Calculated properties

We ran PBE on hcp hafnium (+2% [112̄0] uniaxial strain) and found that its atomic volume is 22.6 Å³/atom. As measured, unstrained Hf (P63/mmc) has a volume of 22.38 Å³/atom (diffraction).

When Mn₃Co₃Pt₂ (P4mm) ((001) biaxial strain, ε_∥ = +2%, ε_⊥ = 0) is calculated with PBE (remark: not the ground state), the mean nearest-neighbor separation is 2.598 Å, the min. Mn–1NN distance is 2.614 Å and the longest Mn–neighbour distance in the first coordination sphere is 2.866 Å.

When full-Heusler Co₂FeAl (keeping the Co₂FeSi lattice) is calculated with PW91 (remark: doubtful), the electronic density of states near the Fermi level (within about 0.2 eV) is 0.263 states/eV per atom and the spin polarization P close to the Fermi level is 60.39 %.

When tetragonal barium titanate (P4mm) ((001) in-plane biaxial strain of +2%) is calculated with PET-OMat-S (machine-learned potential), the ΔE vs. the undeformed cell is 7.422 meV/atom and the avg. in-plane stress (+ = tension) is 4.412 GPa.